Computed values

formula & symmetry & system & measured & theory & remark & result \\
\hline
anatase TiO2 & I41/amd & - & a = 3.782, c = 9.502 Å (anatase, single crystal, diffraction), density = 3.893 g/cm³ (anatase, 298 K, X-ray diffraction) & PBEsol & - & lattice constant a 3.773 Å; lattice constant c 9.564 Å; density 3.896 g/cm³; mean distance to the nearest neighbour 1.930 Å; shortest distance between two atoms 1.930 Å \\
PdPt3Ge2Si2 & Pm & - & - & PET-OMat-S (machine-learned potential) & - & energy of formation -0.54 eV per atom \\
Ga2AlPAs2 (010) surface & Imm2 & 11.9 Å thick film & - & r2SCAN & - & computed smallest direct gap 1.840 eV \\
Sn2SSe3 & P2/m & Br substituting for S, 1 in 4 & - & LDA & doubtful: it includes the strain energy of another functional's geometry & substitution energy -0.66 eV \\
Nb & Im-3m & (311) surface, 5.0 Å film & work function = 4.29 eV ((311) face) & PBEsol & - & work function 3.72 eV \\
In3Ga2AlP6 (100) surface & C2 & 12.0 Å thick film & - & PBEsol & - & surface energy 0.74 J/m² \\
Ga2NAs & P3m1 & (11-20) surface, 5.4 Å film & - & PBEsol & - & electron affinity 4.39 eV \\
InScAl2O6 (010) surface & P21/c & 5.1 Å thick film & - & SevenNet-0 (machine-learned potential) & - & surface energy 0.90 J/m² \\
thortveitite-type Mg2As2O7 & C2/m & P substitutional on O (site 2 of 3), 4.76% P substitution & - & PBE & - & net spin moment of the cell 1 μB; largest spin moment on one atom 0.380 μB \\
TiTaGe2Si2 (110) surface & F222 & 4.2 Å thick film & - & PBEsol & - & mean distance to the nearest neighbour 2.558 Å; distance between the film's outermost nuclei 3.005 Å; shortest distance between two atoms 2.513 Å \\
AlB2-type CaGa2 & - & - & - & PET-OMAD-S (machine-learned potential) & - & volume 21.4 Å³ per atom \\
HfTi7N4 & Amm2 & neutral Ti vacancy (site 3 of 4), relative to the pure elements, supercell of 24 atoms & - & PET-MAD-S 1.6 (machine-learned potential) & - & defect formation energy 3.69 eV \\